DFT results

BiSbI6 (space group R3), sheet, 2 layers by PBE+D3(BJ) => mean distance to the nearest neighbour 3.044 Å, height between the outermost atoms 10.49 Å, mean spacing of the layers 6.890 Å
GeSi2O6 (space group C2) by PBEsol0 => calculated widest gap near the Fermi level 7.372 eV, calculated gap between filled and empty levels 7.372 eV
tetragonal Li2CaSiO4 (space group I-42m), (100) slab, 7.5 Å thick film by r²SCAN => calculated smallest direct gap 4.207 eV
hexagonal AlVC2 (space group P63mc), (10-10) slab, 8.6 Å thick film by DFT-LDA (remark: doubtful: the gap is so narrow that the bands may be crossed or inverted) => calculated band gap 0.1 eV
InGa3Al2N6 (space group Cm), neutral Al-on-Ga antisite (site 1 of 3), 36-atom cell by r²SCAN => calculated widest gap near the Fermi level 2.350 eV, calculated gap between filled and empty levels 2.350 eV
AlInN2 (space group R3m), (11-20) surface, 9.9 Å film by GGA-PBEsol => ionization energy 5.3 eV
hexagonal Sr2AgAuBi2 (space group P-6m2), (11-20) slab, 4.9 Å thick film by GGA-PBE => surface energy 0.5 J/m2
MgCdS2 (space group P3m1) by r²SCAN0 => calculated widest gap near the Fermi level 4.140 eV, calculated gap between filled and empty levels 4.140 eV
orthorhombic Ga2AlSbAs2 (space group Imm2), (010) slab, 18.8 Å thick film by HSE06@PBE => calculated smallest direct gap 1.111 eV
tetragonal CsSeO4 (space group I41/amd), (001) slab, 10.9 Å thick film by GGA-PBEsol => work function 7.5 eV
rhombohedral Li2TaNbO6 (space group R-3) by WC (remark: doubtful: it includes the strain energy of another functional's geometry) => formation energy -2.7 eV/atom
Li4Cl3Br (space group R-3m) by DFT-LDA => volume 16 Å³/atom
BaHgGeSe4 (space group Ama2), B substituting for Ge, 1 in 4 by r²SCAN (remark: doubtful: it includes the strain energy of another functional's geometry) => substitution energy 1.6 eV
MgO (space group Fm-3m), neutral Mg vacancy, 54-atom cell, Mg-rich by GGA-PBEsol => formation energy 8.5 eV
rhombohedral AgCu (space group R-3m), (11-20) slab, 8.3 Å thick film by WC => density of states within about 0.2 eV of the Fermi level 0.322 states/eV per atom
corundum-type In2O3 (space group R-3c), (0001) surface, 9.7 Å film by PBE+D3 (remark: doubtful: it includes the strain energy of another functional's geometry) => surface energy 1.4 J/m2
LiInO2 (space group I41/amd), (110) surface, 9.2 Å film by GGA-PBEsol => electron affinity 3.8 eV
beta-Lu2Si2O7 by GGA-PBE => volume 13 Å³/atom; vs measured: volume 12.51 Å³/atom (293 K, diffraction)
MoGeSi (space group Pmn21), (100) surface, 5.1 Å film by r²SCAN (remark: doubtful: it includes the strain energy of another functional's geometry) => surface energy 2.1 J/m2
orthorhombic NbW2Mo3 (space group Amm2) by MACE-MPA-0 (machine-learned potential) => formation energy -0.1 eV/atom
trigonal HfSn4S10 (space group P-3m1), Sb_{S} (site 3 of 5), 10% Sb doping by PBE+D3(BJ) => calculated gap between filled and empty levels 0.000 eV
SnGeO4 (space group Pmn21), Sb substituting for Sn, 1 in 4 by PET-OMat-S (machine-learned potential) => substitution energy 1.3 eV
rhombohedral CoNi (space group R-3m), (10-10) slab, 3.5 Å thick film by GGA-PBEsol => work function 4.8 eV
monoclinic Ga4AlP4Sb (space group Cm) by GGA-PBEsol => mean distance from P to its 4 nearest neighbours 2.375 Å